Simulation summary

With SevenNet-l3i5 (machine-learned potential), we obtain for BaAl₂Zr₂O₈ [P-3] a formation energy per atom of -3.08 eV/atom.
Calculations on TiIr [Pmma] with SCAN yield an electronic density of states near the Fermi level (within about 0.4 eV) of 0.743 states/eV per atom.
Calculations on Ni₅Pd [P4/mmm] with HSE06 yield a total magnetic moment per atom of 0.80 Bohr magnetons per atom.
With r²SCAN, we obtain for Mo₅Ag₂ [C2/m] (lattice fixed to that of Mo₅Cu₂) an average distance from each atom to its closest neighbor of 2.585 Å and a ⟨d⟩ from the Ag site to its 12 NNs of 2.755 Å.
Calculations on Pt₃Al₅ [Cmmm] (lattice fixed to that of Pt₃Cu₅) with r2SCAN+SOC yield a calculated energy gap of 0.00 eV.
With GGA-PBEsol, we obtain for MoMnGaC [P-3m1] an electronic density of states near the Fermi level (within about 0.2 eV) of 0.445 states/eV per atom, a spin polarization ratio near the Fermi energy of -32.99 %, a Voigt–Reuss–Hill shear modulus of 100.9 GPa, an isotropic Young's modulus in the Voigt–Reuss–Hill (VRH) scheme of 256.9 GPa, an elastic stiffness constant C11 of 300.4 GPa and an elastic stiffness constant C12 of 78.64 GPa.
Calculations on ordered Cs₀.₅K₁.₅S [I-42d] with GGA-PBEsol yield a V/N of 35.4 Å³ per atom.
With MGGAC, we obtain for ordered PuAs₀.₇₅P₀.₂₅ [Pm-3m] a total magnetic moment per atom of 2.45 Bohr magnetons per atom.
Calculations on NiCu₅ [P2/m] with HSE06 yield an electronic density of states near the Fermi level (within about 0.2 eV) of 0.269 states/eV per atom.
With G0W0+BSE, we obtain for GeCO4 [I-4] a median photon energy of the optical transitions of 12.55 eV.
Calculations on ordered RuAsTe₀.₅Se₀.₅ [P-1] with r2SCAN0 yield a calculated Eg (direct) of 2.640 eV.
In the lab, PbS (rocksalt, Fm-3m) shows a smallest direct gap of 0.41 eV (300 K). Calculations on lead sulphide [Amm2] with HSE06 yield a calculated Eg (direct) of 0.833 eV and a median photon energy of the optical transitions of 3.723 eV.
Calculations on germanium(IV) selenide [Fdd2] ((100) in-plane biaxial strain of +2.4%) with PET-OMat-S+D3(BJ) (machine-learned potential) yield a V/N of 29.9 Å³ per atom.
With AM05, we obtain for SrCu₃Ge₄O₁₂ [Im-3] (remark: doubtful) a harmonic average of the effective mass of holes over crystal directions of 4.600 m_e.
With PET-OMat-S (machine-learned potential), we obtain for MoGa2 [P6222] (+1.5% biaxial strain in the (0001) plane) a V/N of 18.5 Å³ per atom.
With r²SCAN, we obtain for Ba₂Y₂O₅ [P2₁/c] (remark: doubtful: the cell's symmetry or starting geometry may have kept it from a lower structure) a density of 3.982 g/cc.
With GGA-PBEsol, we obtain for Mg₂LaAs₂ [P-3m1] ((0001)-plane biaxial strain: +4.5%, cell clamped out of plane) an electronic density of states near the Fermi level (within about 0.2 eV) of 0.466 states/eV per atom, an energy difference ΔE with respect to the unstrained lattice of 40.13 meV per atom and a mean biaxial stress (tension positive) of 5.463 GPa.
Calculations on Ba₃Hf₂S₇ [I4/mmm] with SCAN+rVV10 yield a harmonic average of the effective mass of holes over crystal directions of 0.809 m_e.
Calculations on HfIr3 [Pm-3m] with r2SCAN+SOC yield an electronic density of states near the Fermi level (within about 0.2 eV) of 0.664 states/eV per atom.
In experiments on unstrained SnS2 (P-3m1), the band gap is 2.17 eV. With rev-vdW-DF2, we obtain for stannic sulfide [P2₁/c] ((100) in-plane biaxial strain of -2%) a calculated energy gap of 1.40 eV.
With SevenNet-0 (machine-learned potential), we obtain for BaSiAs2O8 [C2/m] a V/N of 14.0 Å³ per atom.
With MACE-MPA-0 (machine-learned potential), we obtain for ordered Ta₀.₅Nb₀.₅Fe₂ [P-3m1] a V/N of 13.3 Å³ per atom.
With GGA-PBEsol, we obtain for Mg2Hf2Zr [I4/mmm] an electronic density of states near the Fermi level (within about 0.2 eV) of 0.672 states/eV per atom.
In experiments on TiCo2Al (Fm-3m), the formation enthalpy is -220 kJ/mol (powder, 298 K, high-temperature direct synthesis calorimetry). With PET-OMat-S (machine-learned potential), we obtain for Heusler TiCo₂Al [Fm-3m] a formation energy per atom of -0.62 eV/atom.